Simulation summary

| Crystal | Symmetry | Method | Result | observed |
|---|---|---|---|---|
| Ba4CuO5 | Immm | DFT-r2SCAN | formation energy per atom -2.42 eV/atom | - |
| SrCa3S4 | No. 221 | r2SCAN+rVV10 | theoretical bandgap 2.76 eV | - |
| CsNO3 (caesium nitrate) | No. 160 | r2SCAN+rVV10 | formation energy per atom -1.12 eV/atom | CsNO3 (II, P31): formation enthalpy = -494.2 kJ/mol, or -1.024 eV/atom (298 K) |
| Li5NbO5 | No. 82 | r2SCANh | atomic volume 8.9 A^3/atom | - |
| Cs2TaCl6 | No. 225 | rev-vdW-DF2 | formation energy per atom -1.87 eV/atom | formation enthalpy = -1711 kJ/mol (single crystal, 298 K) |
| wurtzite lithium chloride | - | DFT-r2SCAN | atomic volume 20.4 A^3/atom | LiCl (Fm-3m): volume = 17.00 Å³/atom (diffraction) |
| RuPSe | No. 14 | DFT-HSE06 | theoretical bandgap 0.84 eV | - |
| KAlSCl2 | Ima2 | DFT-r2SCAN | atomic volume 28.3 A^3/atom | - |